First-principles data

beta-gallium(III) nitride, (110) slab, slab thickness = 4.8 Å by PBE0@PBE -> calculated band-gap energy 3.15 eV; vs experiment: bulk GaN (zincblende, F-43m): band gap = 3.3 eV (0 K, direct)
ZnSnN2 [R3m], neutral Sn-on-Zn antisite, 28-atom cell, from the pure elements by DFT (LDA) (remark: doubtful: it includes the strain energy of another functional's geometry) -> defect formation energy 0.55 eV
Cd2SeTe [P3m1], (11-20) slab, slab thickness = 8.9 Å by DFT (LDA) -> IP 5.79 eV
TaSi2 (tantalum disilicide) [P3_112], neutral vacancy on the silicon sublattice, supercell size: 27 atoms, chemical potential limit: Si-rich by DFT-PBE -> defect formation energy 2.13 eV
TaWMoS6 [Cm] by DFT-r2SCAN -> density of states N(E) averaged over approximately EF ± 0.4 eV 0.263 states/eV per atom
SbI3Cl8 [P-1] by PBE+D3(BJ) -> unit-cell edge length a 7.082 angstrom, cell length b 7.108 angstrom, lattice parameter c 7.679 angstrom, density 3.437 g/cm³, mean nearest-neighbour distance 2.450 angstrom, mean Cl NN distance 2.414 angstrom; vs experiment: a = 7.09 Å (single crystal, single-crystal X-ray diffraction, on the paper's own axes)
Bi3SbSeTe5 [Cm], 2D slab, 2L by r2SCAN+rVV10 (remark: doubtful) -> electron affinity (EA) 4.63 eV
ZrSiO4 (zirconium orthosilicate) [F-43m], (110) slab, slab thickness = 11.7 Å by DFT-PBEsol -> mean nearest-neighbour distance 1.674 angstrom, film thickness measured between the outermost atomic centers 11.03 angstrom, min. internuclear distance 1.543 angstrom
MgCdZn3Se5 [Imm2] by PET-OMat-S (machine-learned potential) -> mean atomic volume 25.5 Å3/atom
1T-hafnium disulphide [P-3m1], 2D slab, 1 layer thick by HSE06@PBE -> electron affinity (EA) 4.75 eV
In3GaSe4 [Pm], 2D slab, 1 layer thick by revPBE+D3(BJ) (remark: doubtful) -> electron affinity (EA) 4.31 eV
Co2GeSi [P2_1], (001) slab, slab thickness = 9.0 Å by DFT-PBEsol -> E_vac − EF 4.60 eV